{"compound": "tetragonal AlFe₂LaO₆", "space_group": "P4/mmm, No. 123", "method": "optPBE-vdW", "formation energy [eV atom⁻¹]": -1.9}
{"compound": "rhombohedral In₄PdNi₂", "space_group": "R-3m, No. 166", "method": "AM05", "density of states within about 0.2 eV of the Fermi energy [states/eV per atom]": 0.558}
{"compound": "orthorhombic PtPdV₂Ge₂", "space_group": "Pmc2₁, No. 26", "method": "r2SCAN", "remark": "not the ground state", "density of states within about 0.4 eV of the Fermi energy [states/eV per atom]": 0.663, "spin polarization P close to the Fermi level [%]": 20.72, "largest atomic spin magnetic moment [μB]": 1.530}
{"compound": "tetragonal Co₃GeTe₄", "space_group": "I-42m, No. 121", "system": "without spin polarization", "method": "HSE06", "remark": "doubtful: it relaxed to a cell whose proportions differ from the given one's by over 8%", "V/N [Å³ per atom]": 23}
{"compound": "rhombohedral BiBaO₃", "system": "uniaxially strained by -3% along [0001]", "method": "r2SCAN", "V/N [Å³ per atom]": 16, "measured": "unstrained BiBaO3 (R-3): volume = 16.52 Å³/atom (diffraction)"}
{"compound": "monoclinic AlMnB", "space_group": "C2/m, No. 12", "method": "PBEsol", "density of states within about 0.2 eV of the Fermi energy [states/eV per atom]": 0.228, "modulus of rigidity (Hill average) [GPa]": 134.2, "VRH Young's modulus [GPa]": 328.0, "ν (Hill average)": 0.222, "polycrystalline P-wave velocity [km/s]": 8.648, "shear sound speed (polycrystalline) [km/s]": 5.170}
{"compound": "orthorhombic LiPt", "space_group": "Pmmn, No. 59", "method": "WC", "density of states within about 0.2 eV of the Fermi energy [states/eV per atom]": 0.557, "average band velocity magnitude at E_F [10⁵ m/s]": 4.469}
{"compound": "Pt3Te2", "space_group": "Cmcm", "method": "PBEsol", "formation energy [eV atom⁻¹]": -0.1}
{"compound": "cubic PbCaK₂I₆", "space_group": "Fm-3m, No. 225", "system": "cell parameters taken from K₂CaPbBr₆", "method": "LDA", "hole effective mass (harmonic mean over directions) [m_e]": 0.880}
{"compound": "tetragonal InAlNi₂Ta₂", "space_group": "P-4m2, No. 115", "method": "LDA", "remark": "without LO-TO splitting", "highest phonon wavenumber at q = 0 (without LO–TO splitting) [cm-1]": 328}
{"compound": "trigonal PbSi₉C₂", "space_group": "P3m1, No. 156", "method": "rev-vdW-DF2", "V/N [Å³ per atom]": 19}
{"compound": "tetragonal TiRu₄Nb₃", "space_group": "I4/mmm, No. 139", "method": "HISS", "computed E_gap [eV]": 0.0}